DFT results

Crystal	Space group	Case	experiment	Method	Result
tetragonal Ga4In2S9	P-4n2, #118	-	-	r2SCAN+rVV10	calculated E_gap 1.93 eV
tetragonal WTi4C4	I4/m, #87	-	-	r2SCAN	ΔEf -0.80 eV atom⁻¹
cubic GaMn3C	Pm-3m, #221	-	ordered moment = 1.8 μB (for Mn, neutron diffraction), saturation moment per atom = 0.6622 μB (powder, in a saturating field, 4.2 K, high-field magnetisation)	r2SCAN	largest local moment 3.07 μB; Js 0.00 T; abs(P(EF)) 0.00 %; lowest energy among non-FM spin configurations, referenced to FM -16 meV per magnetic atom
orthorhombic GaZnAgS3	C2221, #20	-	-	HSE06	magnetic moment per atom 0.00 μB per atom
triclinic AgBa18N6F17	P1, #1	-	-	r2SCANh	V/N 23.1 Å^3/atom
triclinic ordered CsFeSn0.125Si1.875O6	P1, #1	neutral O vacancy (VO), O-rich	-	r2SCAN+U	formation energy 2.78 eV
monoclinic GaPt2Si	P21/m, #11	slab: large	-	RPBE	adsorption energy of CO calculated with the RPBE functional -0.46 eV
Zn6Ga11Al3Ge6N26	P3	-	-	r2SCAN	V/N 11.3 Å^3/atom